First-principles data

Within GFN1-xTB (tight binding), AlGaAs2 [Cm, monoclinic] (+0.75% uniaxial strain along [100]) is found to have a volume of 22.9 Å³ per atom.

SnSi2O6 [C222, orthorhombic] (at 12 GPa) was studied in PBE, where its volume equals 11.9 Å³ per atom.

In the lab, CsI3 (Pnma) shows a volume of 47.45 Å³/atom (diffraction). CsI3 [I4/mmm, tetragonal] was studied in vdW-DF, where its volume equals 48.2 Å³ per atom.

In2ScYN4 [Cm, monoclinic] was studied in PBE, where its volume equals 13.1 Å³ per atom.

Within PET-OMat-S (machine-learned potential), Pb3S2Te [Cmcm, orthorhombic] is found to have a volume of 30.0 Å³ per atom.

Cd2Ni3Co3N2 [Pmmm, orthorhombic] (+3% uniaxial strain along [100]) was studied in PET-OMat-S (machine-learned potential), where its volume equals 11.6 Å³ per atom.

Within PBEsol, Pb5S2Se2Te [I4mm] is found to have a volume of 28.5 Å³ per atom.

Within LDA, SnZnTe2 [R-3m] is found to have a volume of 26.0 Å³ per atom.